When LuMn₄Be₁₀SiAs₉ (space group Cm) is calculated with r²SCAN, the formation energy is -0.30 eV/atom.
We ran HSE on Sb2As2Te5S (space group R3m) and found that its calculated least direct gap is 0.50 eV.
We ran r2SCAN+rVV10 on BiMg₂InTe₂ (space group P3m1) and found that its density is 4.96 g/cm³ and its cohesive energy is 2.96 eV/atom.
We ran DD-r2SCANH with spin-orbit coupling on platinum diselenide (space group R-3m) and found that its excess of the least direct gap over the band gap by DD-r2SCANH is 0.33 eV.
When bismuth niobate (space group C2/c) is calculated with HSE, the calculated least direct gap is 3.76 eV. When BiNbO4 (P-1) is measured, the band gap is 3.36 eV (powder, diffuse reflectance).
We ran r2SCAN+U, harmonic on Li₅CuO₃ (space group P3m1) and found that its lowest optical phonon at Γ (negative if imaginary) by r2SCAN+U is 132 cm⁻¹, its highest phonon at Γ without the LO shift by r2SCAN+U is 649 cm⁻¹, its lowest phonon among the waves that double the cell (negative if imaginary) by r2SCAN+U is -66 cm⁻¹, its most imaginary phonon (negative, or 0 if there is none) by r2SCAN+U is -66 cm⁻¹ and its top of the phonon spectrum by r2SCAN+U is 704 cm⁻¹.
We ran Boltzmann equation in PET-MAD, on a structure that the potential relaxed and DFT didn't on lanthanum stannate (space group Fd-3m) (temperature: 300) and found that its mean lattice thermal conductivity at 300 K by the Boltzmann equation in a learned potential is 5.99 W/(m K), its lattice thermal conductivity in its best direction at 300 K by the Boltzmann equation in a learned potential is 5.99 W/(m K), its lattice thermal conductivity in its worst direction at 300 K by the Boltzmann equation in a learned potential is 5.99 W/(m K), its ratio of the best direction's lattice thermal conductivity to the worst's at 300 K by the Boltzmann equation in a learned potential is 1.00, its mean lattice thermal conductivity with one isotope of each element at 300 K by the Boltzmann equation in a learned potential is 6.01 W/(m K) and its mean width of the phonons, as a share of their frequency, at 300 K by the Boltzmann equation in a learned potential is 2.19 %.
When CaRe2O8 (space group P213) is calculated with G0W0 with spin-orbit coupling, the calculated band gap is 7.75 eV.
When magnesium sulfide (space group P6₃/mmc) is calculated with r2SCAN+rVV10, the bulk modulus is 66 GPa. Experimentally, MgS (Fm-3m) has a bulk modulus of 78.9 GPa (powder, high-pressure equation of state).
We ran rev-vdW-DF2 on palladium dioxide (space group P-3m1) and found that its calculated band gap is 0.89 eV.
When Be3Ti4N6 (space group P-6m2) is calculated with r²SCAN, the net magnetic moment is 0.00 μB/atom.
When Ba₃In₂Ge₄ (space group P31m) is calculated with r²SCAN, the bulk modulus is 42 GPa.
We ran HSE on LiPtSbS₂ (space group Pca2₁) and found that its calculated band gap is 1.00 eV.
When MgHfH₄ (space group R-3m) (spin-orbit: if heavy) is calculated with the Boltzmann equation for a metal (on r2SCAN's electron-phonon coupling, with PBEsol's spin-orbit correction), the phonon-limited resistivity at 300 K in r2SCAN, with any correction for spin-orbit coupling is 17.21 μΩ cm, the phonon-limited resistivity at 300 K along the best direction is 11.48 μΩ cm, the ratio of the highest to the lowest resistivity by direction is 807.71, the mean free path of electrons at 300 K in r2SCAN, with any correction for spin-orbit coupling is 15.6 nm, the Drude lifetime of the electrons at 300 K in r2SCAN, with any correction for spin-orbit coupling is 19.8 fs and the resistivity at 300 K of a square wire 8 nm wide in r2SCAN, with any correction for spin-orbit coupling is 21.7 μΩ cm.
When copper titanate (space group P-1) (gap: HSE06, wavelength: 193, period: 100, width: 27, height: 150) is calculated with r2SCAN+U with the gap of HSE06, with independent particles, the film's refractive index n at 193 nm is 2.19 and the film's extinction coefficient k at 193 nm is 1.25.
We ran AMSET without the carriers' screening of phonons (r2SCAN's bands fitted to HSE06's, with spin-orbit coupling) on LiSrBi (space group Pnma) (temperature: 600, bands: hse06, carriers: electrons, doping: 19) and found that its Seebeck coefficient with 10¹⁹ electrons per cm³ at 600 K by AMSET is -381 μV/K, its peak power factor with electrons at 600 K by AMSET is 15.6 μW/(cm K²), its peak power factor with electrons at 600 K by AMSET along the best axis is 21.7 μW/(cm K²), its ratio of the best axis's peak power factor with electrons at 600 K by AMSET to the worst axis's at that doping is 2.6 and its peak figure of merit with electrons at 600 K for an assumed lattice is 0.58.
When Rb₂GeCl₆ (110) (space group Fm-3m) is calculated with r2SCAN+rVV10, the surface energy is 0.23 J/m2.
We ran r²SCAN on Tl₃InSb₂Te₂Se₄ (space group P-3m1) and found that its static dielectric constant is 107.4.
When CuGa₃As₂Te₂ (space group P-4m2) is calculated with r2SCAN+rVV10, the shear modulus is 36 GPa and the Young's modulus is 91 GPa.
We ran vdW-DF-cx on Ge₂Se₃ (space group P-3m1) and found that its volume is 21.7 Å³/atom.
When BaB6O10 (space group P21) is calculated with r²SCAN, the net magnetic moment is 0.00 μB/atom.
We ran r²SCAN on PdIr₃O₈ (space group Cmmm) and found that its shear modulus is 86 GPa and its Young's modulus is 233 GPa.
When Ta₂MoC₃ (space group P6₃/mmc) is calculated with r²SCAN, the volume is 10.8 Å³/atom.
When Tl₄RaSe₇ (space group Pc) is calculated with r2SCAN+rVV10, the calculated Kane energy of the transition across the least direct gap is 2.94 eV.
When Nb₄SiC₃ MAX phase is calculated with r2SCAN, intrinsic part, bands filled at 300 K, the spin Hall conductivity in r2SCAN with the spin along its own flow is 32 ħ/e S/cm and the spin Hall conductivity in r2SCAN is -92 ħ/e S/cm.
When Co₁₃Al₁₁ (space group P4/mmm) is calculated with Meep, on r2SCAN, the wire-grid extinction ratio at 248 nm is 46.3 dB and the wire-grid transmittance at 248 nm is 42 %.
We ran r²SCAN on Pd₄ZnAl₃ (100) (space group I4/mmm) and found that its surface energy is 1.36 J/m2.
We ran r2SCAN+U on ErCu3FeTi3O12 (space group R-3) and found that its bulk modulus is 227 GPa.
We ran r2SCAN+U on Li₂Ni₃TiO₈ (space group P2₁2₁2₁) and found that its density is 4.51 g/cm³ and its energy above competing phases is 38 meV/atom.
When MgBe₃Te₄ (space group I-42m) is calculated with G0W0@r2SCAN (with r2SCAN's spin-orbit coupling added), the calculated least direct gap by G0W0 with spin-orbit coupling is 3.09 eV and the calculated excess of the least direct gap over the band gap by G0W0 with spin-orbit coupling is 0.00 eV.
When chalcopyrite MgSnAs₂ (space group I-42d) is calculated with HSE06+D3, the volume is 26.4 Å³/atom.
When Sc3SiN (space group Pm-3m) is calculated with r²SCAN, the width of the hyperbolic range of photon energy is 0.00 eV, the chroma C* is 11, the lightness L* is 63, the redness a* is 10, the yellowness b* is -4 and the least plasma energy over polarisations is 4.11 eV.